PET-OMat-S (machine-learned potential) predicts that CdMgSc8Zr2 (I4/mmm) ((110)-plane biaxial strain: -0.8%) has a mean atomic volume of 23.5 Å³ per atom.
Experimentally, unstrained CuO3Sr2 (Immm) has a volume of 14.54 Å³/atom (diffraction). MS1 gives CuO3Sr2 (Immm) (+2% uniaxial strain parallel to [001]) a mean atomic volume of 14.9 Å³ per atom.
PBEsol predicts that Al2As2BP (P3m1) (at 12 GPa) has a mean atomic volume of 17.0 Å³ per atom.
LAK gives Cl6HgKNaPb (R3) a mean atomic volume of 29.2 Å³ per atom.
HSE06+D3(BJ) gives InS3Sb (Cmc2_1) a mean atomic volume of 22.5 Å³ per atom.
mBEEF predicts that Au5Nb (Cmmm) has a mean atomic volume of 17.1 Å³ per atom.
rSCAN gives HfN2Zr (P6_3/mmc) a mean atomic volume of 11.8 Å³ per atom.
r2SCAN+rVV10 gives B2Co2Mg (I4/mmm) a mean atomic volume of 9.6 Å³ per atom.
SevenNet-0 (machine-learned potential) predicts that Y2Zr2Ag (I4/mmm) (remark: doubtful: it relaxed to a cell whose proportions differ from the given one's by over 8%) has a mean atomic volume of 25.8 Å³ per atom.
In experiments on Si (Fd-3m), the volume is 20.02 Å³/atom (298 K, diffraction). spline MEAM (force field) gives 2H-Si a mean atomic volume of 20.0 Å³ per atom.
PBEsol gives PdV2 (Fmmm) a mean atomic volume of 13.5 Å³ per atom.
HSE06 gives OS8W3 (Cmmm) a mean atomic volume of 26.0 Å³ per atom.
vdW-DF3-opt1 predicts that CuIn2PSe2 (I-4m2) has a mean atomic volume of 24.8 Å³ per atom.
In experiments on Ag2HgSnSe4 (Pmn21), the volume is 27.13 Å³/atom (diffraction). SG4 gives Ag2HgSnSe4 (I-42m) a mean atomic volume of 27.4 Å³ per atom.
r2SCAN gives AlNbO4 (I4_1md) a mean atomic volume of 10.3 Å³ per atom.
r2SCAN gives Cd2Ag3 (Immm) a mean atomic volume of 18.4 Å³ per atom.
r2SCAN-L predicts that AlN2Sc (C2/m) ((100)-plane biaxial strain: -3%) has a mean atomic volume of 9.4 Å³ per atom.
Stillinger-Weber (force field) predicts that Hg3S4Zn (I-42m) has a mean atomic volume of 23.7 Å³ per atom.
r2SCAN+rVV10 gives HfMo2Te8W (C2) a mean atomic volume of 26.8 Å³ per atom.
HSE06 predicts that Cl6Fr2GaTl (Fm-3m) has a mean atomic volume of 32.9 Å³ per atom.
r2SCAN gives Cu2MgO5Zn2 (R3m) a mean atomic volume of 11.6 Å³ per atom.
PBEsol+D3 gives BaCa4Te5 (C2/m) a mean atomic volume of 32.8 Å³ per atom.
HSE06 gives AuNb2Pt (P4/mmm) a mean atomic volume of 16.6 Å³ per atom.
PBEsol gives pyrite-type N2Si ((001)-plane biaxial strain: +2.4%) a mean atomic volume of 7.6 Å³ per atom.